Crystal; Symmetry; observed; Functional; Calculated VBM–CBM gap [eV]
ZnHfF₆; Fm3̄m; -; HSE06; 8.64
Cu₂WO₄; Fmm2; Cu2WO4 (P1): band gap 1.97 eV (powder, diffuse reflectance); DD-r²SCANH with spin-orbit coupling; 1.00
MnNi3PtCu; C2; -; r2SCAN; 0.00
BeSiO₃; Aem2; -; DD-r²SCANH; 10.05
LiCuO2; C2/m; -; an optimally tuned hybrid with spin-orbit coupling; 2.42
LiAlI₄; P4̄2c; -; r²SCAN+rVV10; 3.92
KBeSb; P63/mmc; -; r2SCAN; 1.07
Rb₂SnCl₆; Fm3̄m; optical gap 4.42 eV (powder, diffuse reflectance); HSE06; 3.79
BiMoI4Br2; C2; -; HSE06; 3.01
CsYbI₃; Pnma; -; HSE06; 3.43
BeB₅Se; C2/m; -; r²SCAN+rVV10; 0.00
SrTcGe; P4/nmm; -; r2SCAN; 0.00
LiLuS₂; I4₁/amd; -; r²SCANh; 2.98
Sr₂Ru₃O₁₀; C2/m; -; PBE; 0.06
NaAg₃Bi₂O₆; C2/c; -; r2SCAN; 1.25
Pb(SCN)2; C2/c; -; HSE06; 3.41
KMgBi; P4/nmm; band gap 0.02 eV (single crystal, 5.2 K, scanning tunnelling spectroscopy); HSE06 with spin-orbit coupling; 0.37
Mg₅N₂S₂; R3̄m; -; r2SCAN; 2.79
K4Sb2S7; Fmm2; -; HSE06; 2.73
WFe3Co2Al4; R-3m; -; r2SCAN; 0.10
(SF₂)(CSOF₄); P1; -; r²SCAN+D4; 2.76
K₂SnAs₂S₆; P3̄; optical gap 1.89 eV (at an unstated temperature, by diffuse reflectance, on a powder); HSE06; 1.83
Ba₂PtO₂; I4/mmm; -; DD-r²SCANH with spin-orbit coupling; 1.65
La₂TeI₂; R3̄m; -; r²SCAN+rVV10; 0.00